DFT results

Li2 Nb1 O6 Ta1 [R3̄], +1% uniaxial strain along [1-100] / SevenNet-0 (machine-learned potential) / volume: 11 Å³ per atom
Hf1 N3 Ti1 Zr1 [Imm2], -0.75% uniaxial strain along [100] / SevenNet-l3i5 (machine-learned potential) / volume: 11 Å³ per atom
SnSe [P42/mmc] / PET-OMat-S (machine-learned potential) / volume: 31 Å³ per atom; vs experimental value: SnSe (Fm-3m): volume 27.27 Å³/atom (diffraction)
alpha-Ti / WC / volume: 17 Å³ per atom; vs experimental value: volume 17.64 Å³/atom (diffraction)
C2 Si1 W1 [Cm], -0.5% uniaxial strain along [100] / PET-OMAD-S (machine-learned potential) / volume: 12 Å³ per atom
Ta2W3C2N3 [Pm] / DFT (LDA) / volume: 10 Å³ per atom
AlTaO4 [P-4m2] / MACE-MPA-0 (machine-learned potential) / volume: 10 Å³ per atom; vs experimental value: AlTaO4 (C2/m): volume 11.73 Å³/atom (diffraction)
Ga2 S1 Se3 Tl2 [P3m1] / PBE+D3(BJ) / volume: 27 Å³ per atom
Al2 O3 [R3m] / AM05 / volume: 9 Å³ per atom; vs experimental value: Al2 O3 (R-3c): volume 8.53 Å³/atom (diffraction)
Ge6 Se1 Te5 [Cm], +1% biaxial strain in the (001) plane / DFT-PBEsol / volume: 26 Å³ per atom
Li2 Na2 Nb1 O12 Ta3 [R3] / DFT-PBEsol / volume: 11 Å³ per atom
C1 Si6 Sn1 [P4̄2m], -1.5% biaxial strain in the (001) plane / GFN1-xTB (tight binding) / volume: 19 Å³ per atom
C1 N2 Ti3 [Immm], +1.2% biaxial strain in the (010) plane / DFT-r2SCAN / volume: 10 Å³ per atom
Pd1 Te2 [Pa3̄] / DFT-PBEsol / volume: 24 Å³ per atom; vs experimental value: Pd1 Te2 (P-3m1): volume 23.90 Å³/atom (113 K, diffraction)
Ag1 Au1 O1 [Cmme], +1.6% uniaxial strain along [100] / DFT-PBEsol / volume: 17 Å³ per atom
Na1 O3 Sb1 [P4/mbm] / MACE-MPA-0 (machine-learned potential) / volume: 12 Å³ per atom; vs experimental value: Na1 O3 Sb1 (R-3): volume 12.92 Å³/atom (diffraction)
Cd1 Mg1 O6 Sn2 [R3], at 10 GPa / MACE-MPA-0 (machine-learned potential) / volume: 12 Å³ per atom
Hf2ZrNbO8 [Pmm2], +2.4% uniaxial strain along [001] / DFT-PBEsol / volume: 11 Å³ per atom
CsCl-type MgRh [Pm3̄m] / DFT-PBE / volume: 15 Å³ per atom; vs experimental value: volume 14.88 Å³/atom (diffraction)
O6 Pb2 Ti1 Zr1 [P4mm], +0.75% uniaxial strain along [100] / PET-OMAD-S+D3(BJ) (machine-learned potential) / volume: 13 Å³ per atom
In2PAs [P-4m2], at 2 GPa / DFT-PBEsol / volume: 26 Å³ per atom
Hf5Al2C3 [R-3m] / PET-OMAD-S (machine-learned potential) / volume: 16 Å³ per atom
Cr1 Hf4 Si1 [P4/mcc] / DFT-PBE / volume: 19 Å³ per atom
Hf1 O9 Pb3 Ti2 [Cmmm], at 12 GPa / CHGNet 0.3.0 (machine-learned potential) / volume: 12 Å³ per atom
Co1 La2 O4 [Cmce], started as Cmc21 / SevenNet-l3i5 (machine-learned potential) / volume: 14 Å³ per atom; vs experimental value: volume 13.50 Å³/atom (diffraction)
C1 Ge3 Si3 Sn1 [Cm], +2% uniaxial strain along [100] / DFT-PBEsol / volume: 19 Å³ per atom
Pd1 Ru1 Si1 [P6̄2m] / PET-OMat-S (machine-learned potential) / volume: 14 Å³ per atom
Al1 Ga1 Mg1 Se4 [I4̄], at 2 GPa / PET-MAD-S 1.6+D3(BJ) (machine-learned potential) / volume: 24 Å³ per atom
Lu2 Mg1 O4 [I4/mmm] / MACE-MPA-0+D3(BJ) (machine-learned potential) / volume: 11 Å³ per atom
Al1 Nb1 O4 [P4̄m2] / revTPSS / volume: 10 Å³ per atom
K2 Li8 Nb1 O10 Ta1 [P1], -0.8% biaxial strain in the (010) plane / SevenNet-0 (machine-learned potential) / volume: 11 Å³ per atom
C1 Nb2 O2 Ta1 [Cm], +1.5% uniaxial strain along [010] / DFT-PBE / volume: 11 Å³ per atom